[PBE] manganese iron arsenide (MnFeAs) in #189: lattice constant a = 6.386 Å, lattice constant c = 3.342 Å, density = 7.840 g/cm³, mean distance to the nearest neighbour = 2.432 Å, mean distance from Fe to its 4 nearest neighbours = 2.376 Å; vs experiment: a = 6.263, c = 3.544 Å (diffraction)
[PBE] rock-salt SnP in Fm-3m, Ni substituting for P, 1 in 16: density of states within about 0.4 eV of the Fermi level = 0.334 states/eV per atom
[PBE] lead zirconium titanium oxide (Pb2ZrTiO6) in #38, (010) surface, 16.1 Å thin film: surface energy = 0.61 J/m2
[PBEsol] MoSi2-type Al2Fe, point defect Zn_Al, substituted fraction x = 1/18: lattice constant a = 2.964 Å, lattice constant c = 8.511 Å, mean distance from the doped site to its 14 nearest neighbours = 2.716 Å, change in volume per atom = -0.022 %
[PBE+D3(BJ)] SSb4Se2Te3 in #8, two-dimensional (2D) nanosheet, number of layers: 2 (remark: doubtful): electron affinity = 4.29 eV
[rev-vdW-DF2] RuIr in Pmmn, (001) surface, 14.2 Å film (remark: doubtful: it includes the strain energy of another functional's geometry): surface energy = 4.06 J/m2
[HSE06@PBE] potassium selenide (K2Se3) in #9, neutral point defect V_Se (7-fold site), 30-atom simulation cell: calculated widest gap near the Fermi level = 1.575 eV, calculated gap between filled and empty levels = 1.575 eV
[PBE+D3(BJ)] Ga2SSe in #187, point defect Si_Ga (next to 1 Ga and 3 Se), substituted fraction x = 1/16 (remark: doubtful): net spin moment of the cell = 0.088 μB, largest spin moment on one atom = 0.007 μB
[LDA] calcium cobalt arsenide (CaCo2As2), (101) slab, ~7 Å thick, indexed on the ordered crystal's axes: work function = 4.70 eV
[PBE] gallium aluminum antimonide (Ga3Al2Sb5) in #44, (100) surface, 8.7 Å thin film: electron affinity = 3.81 eV
[HSEsol] potassium yttrium carbide (KYC4) in #12, (010) surface, 9.7 Å thin film: ionization energy = 6.32 eV
[HSE06@PBE] sodium carbide (NaC) in #142, (110) surface, 7.2 Å thin film: calculated band gap = 4.56 eV
[HSE06@PBE] tungsten sulfide (WS2) in #194, two-dimensional (2D) nanosheet, number of layers: 4: electron affinity = 3.74 eV; vs experiment: WS2 (R3m): electron affinity 3.62 eV (film, 1 layer, inverse photoemission with UPS)
[PBE] hafnium zirconium titanium nitride (HfZr2TiN4) in #123, point defect W_Zr, doped with 25% tungsten: density of states within about 0.4 eV of the Fermi level = 0.391 states/eV per atom
[PBE+D3(BJ)] tin platinum selenide (SnPtSe4) in #164, neutral point defect Sn_Se (next to 3 Pt), 24-atom supercell, referenced to the pure elements (remark: doubtful: it relaxed to a cell whose proportions differ from the given one's by over 8%): defect formation energy = 0.17 eV
[PBE] 6R-Se2Ta: density of states within about 0.2 eV of the Fermi level = 0.595 states/eV per atom